formula	symmetry	system	measured	method	remark	result
ordered PdGe0.25Si0.75	No. 6	-	-	PBE	-	mass density 7.832 g cm⁻³; mean distance to the closest neighbouring atom 2.467 Å; lattice parameter a 5.667 Å; lattice constant b 3.498 Å; unit-cell parameter c 6.231 Å; β (conventional cell) 90.00 °
CuBiTe2	R3m	-	-	PBE	-	mass density 6.501 g cm⁻³; mean distance to the closest neighbouring atom 2.747 Å; lattice parameter a 4.474 Å; unit-cell parameter c 23.32 Å; average first-shell bond length around the Te site 2.828 Å
Ag2H2OSe	No. 6	-	-	PBEsol	-	mass density 5.940 g cm⁻³; mean distance to the closest neighbouring atom 1.566 Å; lattice parameter a 4.204 Å; lattice constant b 4.206 Å; unit-cell parameter c 5.007 Å; β (conventional cell) 99.05 °
Cu4NH	No. 215	-1.2% equibiaxial strain in (001)	-	PBEsol	-	mass density 7.043 g cm⁻³; mean distance to the closest neighbouring atom 1.655 Å; smallest first-neighbour distance of nitrogen 1.837 Å; longest N–neighbour distance in the first coordination sphere 1.837 Å; strain along the (001) plane normal 2.185 %
m-HfO2	-	-	density 10.108 g/cm³ (monoclinic, baddeleyite type, 298 K, X-ray density), a = 5.116, b = 5.172, c = 5.295 Å (on the paper's own axes)	r2SCAN	-	mass density 10.23 g cm⁻³; mean distance to the closest neighbouring atom 2.065 Å; lattice parameter a 5.094 Å; lattice constant b 5.158 Å; unit-cell parameter c 5.272 Å; β (conventional cell) 99.50 °
PbHfSb2S2	No. 99	-	-	r2SCAN	-	mass density 7.808 g cm⁻³; mean distance to the closest neighbouring atom 2.703 Å; lattice parameter a 4.052 Å; unit-cell parameter c 8.981 Å; ⟨dNN⟩ (Pb site, 5-fold coordination) 2.923 Å
Ni	-	+1.6% axial strain in the [001] direction	unstrained Ni (fcc, Fm-3m): density 8.8 g/cm³ (298 K)	PBEsol	-	mass density 9.354 g cm⁻³; mean distance to the closest neighbouring atom 2.434 Å; smallest first-neighbour distance of nickel 2.434 Å; longest Ni–neighbour distance in the first coordination sphere 2.461 Å; strain averaged over the two transverse directions -0.565 %
ordered Si0.75Ge0.25O2	No. 25	-	-	PBE	-	mass density 4.660 g cm⁻³; mean distance to the closest neighbouring atom 1.788 Å; lattice parameter a 6.079 Å; lattice constant b 6.082 Å; unit-cell parameter c 5.492 Å; ⟨dNN⟩ (Ge site, 6-fold coordination) 1.878 Å
FeLiOS	No. 129	-	-	PBEsol	not the ground state	mass density 3.682 g cm⁻³; mean distance to the closest neighbouring atom 2.174 Å; lattice parameter a 3.525 Å; unit-cell parameter c 8.046 Å; ⟨dNN⟩ (Fe site, 4-fold coordination) 1.995 Å
β-GaS	No. 194	input structure in space group P63/mmc	density 3.86 g/cm³ (298 K), a = 3.587, c = 15.504 Å (2H hexagonal (beta), X-ray diffraction)	r²SCAN+D3(BJ)	-	mass density 3.931 g cm⁻³; mean distance to the closest neighbouring atom 2.325 Å; lattice parameter a 3.575 Å; unit-cell parameter c 15.54 Å; shortest Ga–X distance (X any atom) 2.325 Å
MgGeSb2	Pna21	-	-	PBEsol	-	mass density 4.525 g cm⁻³; mean distance to the closest neighbouring atom 2.676 Å; lattice parameter a 7.606 Å; lattice constant b 9.013 Å; unit-cell parameter c 7.290 Å; ⟨dNN⟩ (Sb site, 4-fold coordination) 2.731 Å
Sn2CGe	No. 156	-	-	PBEsol	-	mass density 6.649 g cm⁻³; mean distance to the closest neighbouring atom 2.293 Å; lattice parameter a 3.310 Å; unit-cell parameter c 16.96 Å; average first-shell bond length around the Sn site 2.615 Å
rock-salt LaSb	-	+2% equibiaxial strain in (001)	-	PBE	-	mass density 5.962 g cm⁻³; mean distance to the closest neighbouring atom 3.257 Å; smallest first-neighbour distance of antimony 3.257 Å; longest Sb–neighbour distance in the first coordination sphere 3.338 Å; strain along the (001) plane normal -0.473 %
ordered Ge0.5Si0.5O2	No. 4	-	-	PBE	-	mass density 2.947 g cm⁻³; mean distance to the closest neighbouring atom 1.673 Å; lattice parameter a 5.079 Å; lattice constant b 5.116 Å; unit-cell parameter c 7.144 Å; β (conventional cell) 90.28 °
lead niobium zirconium oxide (Pb2NbZrO6)	No. 123	-	-	r2SCAN	-	mass density 8.301 g cm⁻³; mean distance to the closest neighbouring atom 2.210 Å; lattice parameter a 4.110 Å; unit-cell parameter c 8.227 Å; ⟨dNN⟩ (Nb site, 6-fold coordination) 2.038 Å
La3AlO6	P3m1	-	-	PBE	-	mass density 5.995 g cm⁻³; mean distance to the closest neighbouring atom 2.257 Å; lattice parameter a 3.815 Å; unit-cell parameter c 11.86 Å; ⟨dNN⟩ (Al site, 4-fold coordination) 2.105 Å
GaAlN2	R3m	-	-	PBEsol	-	mass density 4.430 g cm⁻³; mean distance to the closest neighbouring atom 1.741 Å; lattice parameter a 3.112 Å; unit-cell parameter c 16.73 Å; ⟨dNN⟩ (N site, 4-fold coordination) 1.848 Å
HfSi3O8	No. 10	-	-	PBEsol	-	mass density 6.048 g cm⁻³; mean distance to the closest neighbouring atom 1.816 Å; lattice parameter a 4.332 Å; lattice constant b 2.812 Å; unit-cell parameter c 8.807 Å; β (conventional cell) 90.17 °
ordered In0.5Ga0.5N	No. 166	-	-	PBE	-	mass density 7.738 g cm⁻³; mean distance to the closest neighbouring atom 2.230 Å; lattice parameter a 3.179 Å; unit-cell parameter c 31.28 Å; ⟨dNN⟩ (Ga site, 6-fold coordination) 2.192 Å
intermetallic TiCo2Mn	No. 225	-	-	LDA	-	mass density 8.015 g cm⁻³; mean distance to the closest neighbouring atom 2.458 Å; lattice parameter a 5.676 Å; ⟨dNN⟩ (Mn site, 8-fold coordination) 2.458 Å
cadmium copper sulfide (CdCu3S4)	No. 156	-	-	PBE	-	mass density 4.571 g cm⁻³; mean distance to the closest neighbouring atom 2.300 Å; lattice parameter a 3.774 Å; unit-cell parameter c 12.70 Å; ⟨dNN⟩ (Cu site, 4-fold coordination) 2.287 Å
platinum titanium nitride (PtTiN2)	No. 166	-	-	PBEsol	-	mass density 10.95 g cm⁻³; mean distance to the closest neighbouring atom 2.137 Å; lattice parameter a 3.155 Å; unit-cell parameter c 14.30 Å; ⟨dNN⟩ (Pt site, 6-fold coordination) 2.269 Å
η-Cu2In	-	-	a = 4.278, c = 5.249 Å (Ni2In type)	PBEsol	-	mass density 9.118 g cm⁻³; mean distance to the closest neighbouring atom 2.570 Å; lattice parameter a 4.387 Å; unit-cell parameter c 5.286 Å; average first-shell bond length around the Cu site 2.784 Å
mercury telluride (HgTe)	No. 181	-	HgTe (F-43m): density 8.17 g/cm³	PBE	-	mass density 8.277 g cm⁻³; mean distance to the closest neighbouring atom 2.913 Å; lattice parameter a 4.680 Å; unit-cell parameter c 10.41 Å; ⟨dNN⟩ (Hg site, 4-fold coordination) 2.913 Å